L12 Pt3Sn in Pm-3m, -2% uniaxial strain along [111] by r²SCAN-L -> atomic volume 17 Å³ per atom; vs experiment: unstrained Pt3Sn (Pm-3m): volume = 16.00 Å³/atom (diffraction)
Mn2PdIn in F-43m by PBEsol+DMFT -> maximum dynamically screened moment of a d shell in the paramagnetic state 3.751 Bohr magnetons, maximum instantaneous local moment of a d shell 3.866 Bohr magnetons
Mo₄Rh₈Co₃Ir in #8 by r2SCAN meta-GGA -> atomic volume 14 Å³ per atom
CB4Cl6O in R3m, at 1.5 GPa by B1WC -> calculated smallest valence-to-conduction band gap at the same k-point 5.319 eV
chalcopyrite CuGaSe₂, (110) biaxial strain, ε = -1.6% by HSE06 hybrid DFT -> threshold energy for strong absorption (10 per micrometer) 2.802 eV, 589 nm reflectivity 23.66 %, refractive index n (λ = 589 nm) 2.881, optical extinction coefficient at a wavelength of 589 nm 0.178, refractive index n (λ = 193 nm) 2.579, optical extinction coefficient at a wavelength of 193 nm 1.738; vs experiment: unstrained CuGaSe2 (I-42d): refractive index = 2.74 (single crystal, at 2480 nm, at 0.5 eV)
Ag₅F₄Br in #87 by PET-MAD-S 1.6 (machine-learned potential) -> C11 77.64 GPa, C12 68.57 GPa, C13 35.94 GPa, C33 78.06 GPa, C44 -4.76 GPa
CoNi₃Ge₂ in #99 by PBEsol+SOC -> average DOS within approximately ±0.2 eV of the Fermi level 0.674 states/eV per atom
SnGeSi in #164 by MS2 (remark: doubtful: it includes the strain energy of another functional's geometry) -> heat of formation 0.2 eV/atom